Calculated properties

orthorhombic TiO₂ (Pnma) (applied [100]–[010] shear of +1.5%) was studied in HSE03, where its calculated bandgap equals 4.5 eV. Experiment gives unstrained TiO2 (anatase, I41/amd) a band gap of 3.3 eV (approximate value). tetragonal SrPbTi₂O₆ (I4mm) (at the lattice parameters of BaSrTi₂O₆) was studied in PBEsol+U, where its calculated bandgap equals 2.3 eV. Measurements on Pb0.5Sr0.5TiO3 (alloy) find an optical gap of 3.55 eV (film). Within HSE06@PBE, cubic NaCsGeF₆ (F4̄3m) (at the lattice parameters of NaTlGeF₆) is found to have a calculated bandgap of 8.3 eV. Within rev-vdW-DF2, orthorhombic ordered MoSe₁.₅Te₀.₅ (Imm2) is found to have a calculated bandgap of 0.8 eV. In experiments on MoSe1.5Te0.5 (alloy, P63/mmc), the optical gap is 1.42 eV (1 layer, photoluminescence peak). Na2SnCl6 (Fm-3m) was studied in r²SCAN, where its calculated bandgap equals 2.9 eV. trigonal HfZrSnSe₆ (P3m1) was studied in rSCAN, where its calculated bandgap equals 0.6 eV. Within PBE, rhombohedral TiMo₂Si₂C₅ (R3m) (+4.5% [11̄00] uniaxial strain) is found to have a calculated bandgap of 0.0 eV. tetragonal ordered Hf₀.₅Ti₀.₅S₂ (I4̄m2) (pressure: 5 GPa) was studied in LDA, where its calculated bandgap equals 0.0 eV. Within HSEsol, tetragonal ordered Rb₀.₅Na₀.₅PbBr₃ (P4/mmm) (at the lattice parameters of RbNaPb₂Cl₆) is found to have a calculated bandgap of 0.9 eV. Within HSE06, monoclinic ordered Hf₀.₂₅Zr₀.₂₅Ti₀.₅O₂ (Pm) (+2% [001] uniaxial strain) is found to have a calculated bandgap of 5.0 eV. Within PBEsol, tetragonal InPb₄Te₅ (I4/mmm) (-3% [100] uniaxial strain) is found to have a calculated bandgap of 0.0 eV. monoclinic AgZn₂GaO₄ (P2/m) was studied in HSE06@PBE, where its calculated bandgap equals 1.9 eV. Within rev-vdW-DF2, tetragonal SiGe₅ (I4̄m2) (pressure: 1.5 GPa) is found to have a calculated bandgap of 0.3 eV. Within HSE06@PBE, trigonal Te (P3₁21) is found to have a calculated bandgap of 0.7 eV. As measured, Te (P3121) has a band gap of 0.33 eV. Within PBE+SOC, monoclinic BaNi₂As₂ (C2/m) is found to have a calculated bandgap of 0.0 eV. In the lab, it shows a band gap of 0 eV (a metal, no gap). tetragonal perovskite PbTiO₃ was studied in HSE06, where its calculated bandgap equals 3.0 eV. Within PBEsol, orthorhombic Sr₂HfPbO₆ (Pmm2) is found to have a calculated bandgap of 1.0 eV. monoclinic ordered Mg₀.₅Zn₀.₅O (Cm) was studied in HSE06@PBE, where its calculated bandgap equals 3.7 eV. Experiment gives Mg0.5Zn0.5O (alloy) a band gap of 4.5 eV (film). Within HSE06, SnPtS2Se2 (Imm2) is found to have a calculated bandgap of 1.3 eV. PtNi5Al2 (R-3m) (at 4 GPa) was studied in PBEsol, where its calculated bandgap equals 0.0 eV. Within PBE, cubic ordered Ba₀.₅Sr₀.₅TiO₃ (Fm3̄m) (+4.5% biaxial (001) strain at constant perpendicular cell length) is found to have a calculated bandgap of 1.5 eV. In the lab, Ba0.5Sr0.5TiO3 (alloy, Pm-3m) shows an optical gap of 3.96 eV (film). half-Heusler ZrCoSb was studied in HSE03, where its calculated bandgap equals 1.4 eV. monoclinic Fe₃CoNi₈ (P2/m) (+3% biaxial (010) strain at constant perpendicular cell length) was studied in PBE, where its calculated bandgap equals 0.0 eV. Within PBEsol, tetragonal PbZrO₃ (P4mm) (at the lattice parameters of PbTiO₃) is found to have a calculated bandgap of 2.1 eV.